Calculated properties

DFT (PBE) predicts that MnZn (Pm-3m) (on the lattice of AgZn) has a mean distance to the nearest neighbour of 2.756 Å and a mean distance from the Mn site to its 8 nearest neighbours of 2.756 Å.
rSCAN gives orthorhombic GaTa (Cmmm) (-1.5% uniaxial strain along [010]) a density of states within about 0.2 eV of the Fermi level of 0.338 states/eV per atom, a mean Fermi velocity of 6.204 10⁵ m/s, an energy relative to the unstrained cell of 1.884 meV/atom and a uniaxial stress, positive in tension of -2.209 GPa.
optB88-vdW gives 1T-hafnium(IV) selenide (P3̄m1) a calculated band gap of 0.59 eV. In the lab, it shows a band gap of 1.13 eV.
PBE+D3(BJ) gives CdCl2-type NiCl2 (R-3m) (at 4.5 GPa) a change in volume of -10.52 %.
DFT (PBE) predicts that trigonal Sn₂Ge₅Si (P3m1) (+3.6% shear strain between [0001] and [11-20]) has a density of states within about 0.2 eV of the Fermi level of 0.089 states/eV per atom.
RPBE predicts that an isolated sheet of GST-124 (on the lattice of SnSb2Te4) has a calculated band gap of 0.70 eV.
PET-OMAD-S (machine-learned potential) gives monoclinic Nb₇V (P2/m) a bulk modulus of 149 GPa.
DFT (PBEsol) predicts that orthorhombic HfTi₃Si₄ (Pmmm) (-1% biaxial strain in the (010) plane) has a volume of 14.7 Å³/atom.
vdW-DF-C09 gives BaSrIrO4 (I4mm) (+2.4% biaxial strain in the (001) plane) a density of states within about 0.2 eV of the Fermi level of 0.588 states/eV per atom.
HSE06@PBE gives Mo2Se3Te (Pmm2) (-0.75% biaxial strain in the (010) plane) a calculated band gap of 1.12 eV. Measurements on Mo2Se3Te (alloy, P63/mmc) find an optical gap of 1.42 eV (1 layer, photoluminescence peak).
DFT (r2SCAN) gives copper a density of states within about 0.2 eV of the Fermi level of 0.280 states/eV per atom and a mean Fermi velocity of 11.57 10⁵ m/s.
RPBE gives orthorhombic carborundum (Pmma) (at 4 GPa) a calculated band gap of 0.00 eV. Experimentally, SiC (6H) at ambient pressure has a band gap of 3.03 eV (indirect; same value listed for 0 K and room temperature).
DFT (PBEsol) gives rhombohedral GaBNSb (R3m) a formation energy of 0.02 eV/atom.
r²SCAN+rVV10 predicts that monoclinic W₄Se₅Te₃ (Cm) (remark: doubtful) has an electron effective mass of 0.43 m_e.
GFN1-xTB (tight binding) gives BN (Fmm2) (+1.5% biaxial strain in the (010) plane) (remark: without LO-TO splitting) a highest zone-center phonon of 1168 cm-1. When unstrained BN (hexagonal, AA' stacking, P63/mmc) is measured, the highest zone-centre phonon is 1367 cm⁻¹ (infrared spectroscopy).
AM05 predicts that trigonal La₂YAlO₆ (P3m1) has an electron effective mass of 0.64 m_e.
HSE06@PBE gives hexagonal LuGaO₃ (P6₃/mmc) (-2.4% biaxial strain in the (11-20) plane) a calculated smallest direct gap of 4.801 eV.
DFT (PBE) gives monoclinic In₂Ga₃P₃As₂ (Cm) a calculated smallest direct gap of 0.460 eV.
PET-OMAD-S (machine-learned potential) gives Pb6ZnSe7 (R-3m) (+1.2% uniaxial strain along [0001]) an energy relative to the unstrained cell of 0.466 meV/atom and a uniaxial stress, positive in tension of 0.488 GPa.
r²SCAN+rVV10 gives trigonal GaScN₂ (P3m1) an electron effective mass of 0.47 m_e.
PET-OMat-S (machine-learned potential) predicts that cubic CoPdSi (F4̄3m) has a lowest optical phonon at the zone centre (negative if imaginary) of 229.0 cm⁻¹.
PET-OMat-S (machine-learned potential) predicts that trigonal Pt₂GaAl₂ (P3m1) has a formation energy of -0.86 eV/atom.
DFT (PBEsol) predicts that monoclinic BST 50/50 (Pm) (-0.8% biaxial strain in the (100) plane) has a calculated band gap of 1.82 eV. When Ba0.5Sr0.5TiO3 (alloy, Pm-3m) is measured, the optical gap is 3.2 eV (film, spin-coated at 8000 rpm on Si, annealed at 850 C, Tauc plot from reflectance).
PBEsol+D3(BJ) predicts that WZ gallium monoarsenide has an elastic Debye temperature of 328.1 K. Measurements on GaAs (F-43m) find a Debye temperature of 344 K (0 K).